InGa5P4As2 [No. 21], tin at the gallium position (Sn_Ga) (site 1 of 3), 1 in 10 by PBEsol => calculated width of the largest electronic gap close to E_F 0.664 eV, calculated ε(lowest unoccupied) − ε(highest occupied) 0.000 eV
V2Mo2Al3 [No. 166], tungsten at the molybdenum position (W_Mo), 1 in 8 by PBEsol => electronic density of states near the Fermi level (within about 0.4 eV) 0.607 states/eV per atom
Ti2AlN [No. 194] by HISS => electronic density of states near the Fermi level (within about 0.4 eV) 0.320 states/eV per atom
Ba2Mg17 [No. 166] by PBEsol => electronic density of states near the Fermi level (within about 0.4 eV) 0.521 states/eV per atom
InAl4P4As [Imm2], (100) surface, 7.9 Å film by HSEsol+SOC => ionization potential (IP) 5.93 eV
Mo7Ag [No. 123], neutral silver vacancy defect (Vac_Ag), 32-atom cell, Mo-rich by HSE06 (remark: doubtful: it includes the strain energy of another functional's geometry) => formation energy E_f 4.14 eV
Rh2NiInB [P4/mmm], neutral In-on-Rh antisite, 30-atom cell by r²SCAN+rVV10 => electronic density of states near the Fermi level (within about 0.4 eV) 0.408 states/eV per atom
PbSbO2I, (110)-cut slab, about 11 Å thick (on the ordered crystal's own axes), with Br for the outermost I by rMS-RPBEl => EA 3.15 eV
Sn6As2Se3S [No. 2], neutral selenium vacancy defect (Vac_Se) (site 2 of 2), 36-atom cell, from the pure elements by PET-OMAD-S (machine-learned potential) => formation energy E_f 1.36 eV
Cr2AlC MAX phase by PBEsol+DMFT => largest persistent d-electron local moment in the paramagnet 0.355 Bohr magnetons, maximum instantaneous local moment of a d shell 1.930 Bohr magnetons
GaBAs2 [P3m1], (11-20) surface, 14.6 Å film by PBEsol+D3(BJ) (remark: doubtful: it includes the strain energy of another functional's geometry) => surface energy γ 0.71 J/m2
Pb4SSe2Te [No. 123] by HISS+SOC (remark: doubtful: the gap is so narrow that the bands may be crossed or inverted) => calculated smallest direct gap 0.064 eV
Ba8Pt3Pd2 [C2/m], neutral Pd-on-Pt antisite (site 2 of 2), 26-atom cell, from the pure elements by PET-OMat-S (machine-learned potential) => formation energy E_f 0.57 eV
(1 0 0) In2GaP2Sb surface [No. 119], 10.5 Å film by PET-MAD-S 1.6+D3(BJ) (machine-learned potential) => surface energy γ 0.69 J/m2
Ba6Ni5O15 [No. 155], arsenic at the nickel position (As_Ni) (site 2 of 3), 1 in 5 by HSE06 => calculated ε(lowest unoccupied) − ε(highest occupied) 1.718 eV, total spin moment per cell 3 Bohr magnetons, largest single-site spin moment (m_max) 1.681 Bohr magnetons
(1 0 0) BeZn3S4 surface [No. 121], 5.2 Å film by LDA (remark: doubtful: it includes the strain energy of another functional's geometry) => surface energy γ 1.68 J/m2
(1 0 0) Hf2Ni2Au surface [No. 127], 10.4 Å film by MS-PBEl => vacuum work function 3.57 eV
M-GdTaO4, lanthanum at the tantalum position (La_Ta), 1 in 4 by MACE-MPA-0 (machine-learned potential) => substitutional energy 3.04 eV
Ag3PS4 [No. 31], selenium at the sulfur position (Se_S) (site 2 of 3), 1 in 16 by PBEsol+D3(BJ) => calculated width of the largest electronic gap close to E_F 0.919 eV, calculated ε(lowest unoccupied) − ε(highest occupied) 0.919 eV; vs experimental value: undoped Ag3PS4 (Pmn21): band gap = 2.43 eV (powder, diffuse reflectance)
(11-20) PdNi3In6 surface [No. 156], 4.4 Å film by r2SCAN => calculated band gap 0.00 eV
Rb3K2CuAs2 [No. 166] by PBEsol => calculated band gap 0.69 eV
wurtz-stannite Ag2CdGeS4, iron at the silver position (Fe_Ag), 1 in 8 by MACE-MPA-0+D3(BJ) (machine-learned potential) => substitutional energy 0.12 eV
Mo2SSe2Te [No. 31] by DD-RSH-CAM => calculated width of the largest electronic gap close to E_F 0.894 eV, calculated ε(lowest unoccupied) − ε(highest occupied) 0.894 eV
La6CN2O3 [No. 12], neutral lanthanum vacancy defect (Vac_La) (next to 2 C, 1 N and 3 O), 36-atom cell, from the pure elements by PET-MAD-S 1.6 (machine-learned potential) => formation energy E_f 3.37 eV
SnSi11 [C222], neutral Si vacancy (site 4 of 5), 24-atom cell, Sn-rich by PET-MAD-S 1.6 (machine-learned potential) => formation energy E_f 3.65 eV
CdHg2C3N6 [C2/m] by SCAN+rVV10 => CBM effective mass 0.64 m0
YC2 [No. 12], nitrogen at the carbon position (N_C) (next to 1 C), 1 in 16 by BLYP => electronic density of states near the Fermi level (within about 0.4 eV) 0.145 states/eV per atom
HNiOCl [Cm], Sb substituting for Ni, 1 in 9 by LDA+U => total spin moment per cell 15 Bohr magnetons, largest single-site spin moment (m_max) 1.677 Bohr magnetons
LaNi2SnP, (100)-cut slab, about 11 Å thick (on the ordered crystal's own axes) by r2SCAN => electronic density of states near the Fermi level (within about 0.2 eV) 0.625 states/eV per atom
TlMnAsI6 [P312], neutral I vacancy, 27-atom cell by PBEsol => total spin moment per cell 14 Bohr magnetons, largest single-site spin moment (m_max) 4.423 Bohr magnetons
hexagonal Mn3Ge [No. 194], beryllium at the germanium position (Be_Ge), 1 in 6 by PET-OMat-S (machine-learned potential) => substitutional energy 0.39 eV
(0 1 0) Hf2S3 surface [No. 12], 10.6 Å film by WC => electronic density of states near the Fermi level (within about 0.2 eV) 0.447 states/eV per atom